* laitakarite (Bi4Se3) in R-3m, ε = -4.5% along [1-100], all other strain components zero: GFN1-xTB (tight binding) lowest zone-center optical phonon frequency (negative if imaginary) 29.43 cm^-1
* Au2CuPd6Zn3 in Cmmm: HSE12+SOC calculated Eg 0.00 eV
* Ag2CuPt3 in P-3m1: PET-OMAD-S (machine-learned potential) lowest zone-center optical phonon frequency (negative if imaginary) 31.23 cm^-1
* O5SnW in Cm: HLE17 (remark: doubtful) electron band mass 0.83 m0
* MgGaAlSe2Te2 in P1: DFT-r2SCAN orientationally averaged effective hole mass (harmonic average) 0.946 m0
* hcp cadmium in P6_3/mmc, under an applied pressure of 1.5 GPa: optB86b-vdW volume per atom 21.2 A^3/atom [experimental value: Cd (P63/mmc) at ambient pressure: volume = 21.59 Å³/atom (diffraction)]
* ReS3TeW in P3m1, shear strain of +2.25% between the [0001] and [1-100] directions: HISS calculated Eg 0.00 eV
* lutetium niobate (LuNbO4) in Cmcm: DFT-r2SCAN ΔHf -3.26 eV atom⁻¹